Simulation summary

| compound | space group | case | functional | remark | result | experimental value |
|---|---|---|---|---|---|---|
| monoclinic Zn<sub>3</sub>V<sub>2</sub>O<sub>8</sub> | P2<sub>1</sub>/c, monoclinic | - | r2SCAN meta-GGA | - | average volume per atom 13.3 Å³ per atom | - |
| monoclinic LaTaO<sub>4</sub> | C2/c, monoclinic | (010) face, against: SiC | r2SCAN meta-GGA | - | ionisation energy I at the semilocal level 7.17 eV; depth of the conduction band minimum below the vacuum level in semilocal DFT 2.57 eV | - |
| CsAg2I3 | P-4m2 | - | r²SCAN+rVV10 | - | incompressibility 23 GPa | - |
| orthorhombic BaSc<sub>2</sub>Se<sub>4</sub> | Pmmn, orthorhombic | - | r2SCAN meta-GGA | with most of the surface rearranged | equilibrium crystal shape (ECS) elongation 1.19; equilibrium crystal shape (ECS) flatness 1.07; percentage area of the main crystallographic form in the equilibrium habit 29 %; average surface energy γ<sub>avg</sub> of the Wulff particle 0.53 J m⁻²; formation energy ΔE<sub>f</sub> for a 5 nm crystallite -1.996 eV atom⁻¹; sphericity of the equilibrium crystal shape 0.93 | - |
| monoclinic Sr<sub>3</sub>Hf<sub>2</sub>Ta<sub>2</sub>N<sub>8</sub> | C2/m, monoclinic | (11-1) face | r2SCAN meta-GGA | - | specific surface energy 0.84 J m⁻² | - |
| PtN2 | Pa-3 | - | r²SCAN+rVV10 | - | density 13.33 g/cm3; energy above the lowest-energy combination of other phases 299 meV per atom; cohesive energy E<sub>c</sub> 4.97 eV atom⁻¹ | - |
| orthorhombic Sr<sub>3</sub>FeGaO<sub>6</sub> | Cmmm, orthorhombic | - | r²SCAN+U | - | average volume per atom 13.7 Å³ per atom | - |
| FeNiPt | Cmmm | - | r2SCAN meta-GGA | - | G-modulus 85 GPa; elastic modulus (E) 225 GPa | - |
| β′-As2Te3 | P21/m | - | r²SCAN+D4 | - | average volume per atom 28.9 Å³ per atom | As2Te3 (C2/m): volume 28.25 Å³/atom (diffraction) |
| triclinic ordered Na<sub>2</sub>Ba<sub>0.75</sub>Sr<sub>0.25</sub>MgP<sub>2</sub>O<sub>8</sub> | P-1, triclinic | - | r2SCAN meta-GGA | - | incompressibility 89 GPa | - |
| GaZrAsO6 | P312 | - | HSE06 hybrid DFT | - | magnetic moment per atom 0.00 μB/atom | - |
| monoclinic Ba<sub>2</sub>IrO<sub>4</sub> | C2, monoclinic | - | r2SCAN meta-GGA | - | incompressibility 88 GPa | - |
| TiWCS2 | P3m1 | - | HSE06 hybrid DFT | - | computed minimum direct band gap 1.03 eV | - |
| orthorhombic Y<sub>12</sub>Co<sub>35</sub>AlB<sub>24</sub> | Cmmm, orthorhombic | - | r2SCAN meta-GGA | - | density 7.28 g/cm3; energy above the lowest-energy combination of other phases 58 meV per atom; cohesive energy E<sub>c</sub> 5.49 eV atom⁻¹; DOS at the Fermi level 0.24 per eV per atom | - |
| monoclinic AlI<sub>3</sub> | P2<sub>1</sub>/c, monoclinic | - | HSE06 hybrid DFT | - | computed minimum direct band gap 4.01 eV; computed band-gap energy (incl. SOC) 3.75 eV | - |
| Sc4Ru3In | P4/mmm | - | r2SCAN meta-GGA | - | enthalpy of formation -0.60 eV atom⁻¹ | - |
| monoclinic Ti<sub>4</sub>GaAlC<sub>3</sub> | P2/m, monoclinic | - | r2SCAN meta-GGA | - | magnetic moment per atom 0.00 μB/atom | - |
| tetragonal CsTlLa<sub>2</sub>Th<sub>2</sub>Ti<sub>2</sub>O<sub>12</sub> | P4mm, tetragonal | - | r2SCAN meta-GGA | - | density 7.17 g/cm3; energy above the lowest-energy combination of other phases 48 meV per atom; cohesive energy E<sub>c</sub> 6.69 eV atom⁻¹ | - |
| tetragonal Cd<sub>4</sub>S<sub>3</sub>Br<sub>2</sub> | I-4m2, tetragonal | - | r²SCAN+rVV10 | - | average volume per atom 27.6 Å³ per atom | - |
| monoclinic Rb<sub>4</sub>Nb<sub>9</sub>O<sub>16</sub> | C2/m, monoclinic | (001) face | r2SCAN meta-GGA | - | specific surface energy 0.16 J m⁻² | - |
| Mn2FeOs2Ir | C2/m | (001) surface | r2SCAN meta-GGA | - | E<sub>ad</sub> of O using r²SCAN -0.92 eV; E<sub>ad</sub> of N using r²SCAN -1.37 eV; r2SCAN-calculated ΔΔE_ads(N − O) -0.45 eV | - |
| rhombohedral Mo<sub>16</sub>Se<sub>31</sub> | R3m, rhombohedral | ISPIN = 1 | r²SCAN+rVV10 | - | average volume per atom 20.9 Å³ per atom | - |
| tetragonal Ba<sub>2</sub>Ac<sub>3</sub>AsS<sub>4</sub> | I4/mmm, tetragonal | - | r2SCAN meta-GGA | - | magnetic moment per atom 0.00 μB/atom | - |
| triclinic Ta<sub>2</sub>Mo<sub>16</sub>H<sub>3</sub>Te<sub>24</sub> | P-1, triclinic | (001) face | r2SCAN meta-GGA | - | specific surface energy 0.29 J m⁻² | - |